1. As1 Li3(1 1 0) (Fm-3m), 15.2 Å thick layer: DFT (PBE) electron affinity χ 2.8 eV
2. ordered In<sub>0.25</sub>Al<sub>0.75</sub>P(11-20) (P3m1), 7.9 Å thick layer: DFT (PBE) electron affinity χ 3.8 eV
3. As1 Ge1 Se1, neutral antisite Se on the Ge sublattice (SeGe) (site 1 of 2) in a sheet, 24-atom supercell: PBE+D3(BJ) (remark: doubtful) electron affinity χ 4.1 eV
4. wurtzite MgTe(11-20) (P6<sub>3</sub>mc), 6.9 Å thick layer: DFT (PBE) electron affinity χ 3.1 eV
5. Al1 Sb1, (110)-cut slab, thickness ≈ 9 Å: HSE06@PBE electron affinity χ 3.9 eV
6. monoclinic InSe, two-dimensional crystal, 1 ML: DFT (r2SCAN) electron affinity χ 3.6 eV [experimental value: InSe (layered, R3m): electron affinity 4.45 eV (few layers)]
7. HfZrO4 (P21), (001) surface, 5.3 Å film: DFT (PBE) electron affinity χ 1.7 eV
8. Bi2 S3 (R-3m), two-dimensional crystal, number of layers: 2: r²SCAN+rVV10 electron affinity χ 5.3 eV